Computed values

B3LYP predicts that 4H-SiC (space group P63mc) (started as P63mc (form 2)) has a calculated band gap of 3.83 eV. In the lab, it shows a band gap of 3.26 eV (4H, below 5 K).

r2SCAN meta-GGA gives ZrYBa₂O₆ (space group C2/m) a shortest distance from Zr to its first shell of neighbours of 2.098 Å and a longest distance from Zr to its first shell of neighbours of 2.100 Å.

DFT (PBEsol) gives InV₂ (space group Cmcm) a volume of 15.4 Å³ per atom.

r2SCAN meta-GGA gives CuCs₅O₂Te (space group P4/mmm) (remark: doubtful) a hole mass (harmonic mean over directions) of 2.405 m_e.

DFT (PBEsol) predicts that NbO (space group Pm-3m) (-1.5% uniaxial strain along [111]) has a density of states within about 0.2 eV of the Fermi level of 0.377 states/eV per atom, an energy relative to the unstrained cell of 2.680 meV/atom and a uniaxial stress, positive in tension of -4.664 GPa.

r2SCAN meta-GGA predicts that Co₄Sc₅Sb (space group P4/mmm) (in the ferromagnetic phase) (remark: doubtful) has a volume of 17.2 Å³ per atom.

r2SCAN meta-GGA gives TiCu₂BaS₄ (space group I222) (under 1.5 GPa) a hole mass (harmonic mean over directions) of 0.489 m_e.

MS1 gives Pb₅Pt₂ (space group R-3m) a density of states within about 0.2 eV of the Fermi level of 0.479 states/eV per atom.

HSE06 hybrid DFT predicts that LaFeO3 (space group Imma) has a volume of 12.2 Å³ per atom. As measured, LaFeO3 (Pnma) has a volume of 12.10 Å³/atom (50 K, diffraction).

HSE06+D3(BJ) predicts that C₁₆H₁₀ZnN₄O₂ (space group P-1) has a calculated smallest direct gap of 3.482 eV and a hole mass (harmonic mean over directions) of 2.423 m_e.

PET-OMat-S (machine-learned potential) gives AuNi2VS4 (space group P-42m) a lowest optical phonon at the zone centre (negative if imaginary) of 43.31 cm⁻¹.

PET-OMat-S (machine-learned potential) gives MoTi (space group Fd-3m) a longitudinal speed of sound in a polycrystal of 5.162 km/s, a transverse speed of sound in a polycrystal of 1.839 km/s and an elastic Debye temperature of 246.9 K.

r2SCAN meta-GGA predicts that AuNaC₂ (space group P4/mmm) (under biaxial strain of +2% in the (001) plane) has an energy relative to the unstrained cell of 2.433 meV/atom and a mean in-plane stress, positive in tension of 1.027 GPa.

PET-OMat-S (machine-learned potential) predicts that SnIn₂Sr₃Ge (space group Imm2) has a lowest optical phonon at the zone centre (negative if imaginary) of 34.34 cm⁻¹.

EAM (force field) predicts that AlCuAgPt (space group Pmmm) ([010], [100] shear strain component = +0.75%) (remark: doubtful: it relaxed to a cell whose proportions differ from the given one's by over 8%) has an energy relative to the unstrained cell of 0.182 meV/atom and a shear stress of 0.532 GPa.

DFT (PBEsol) predicts that Ni₃Fe₅ (space group Cmmm) has a net moment of 1.74 μB per atom. In experiments on Fe0.625Ni0.375 (alloy), the saturation moment per atom is 1.914 μB (2 K, mean moment, mainly fcc).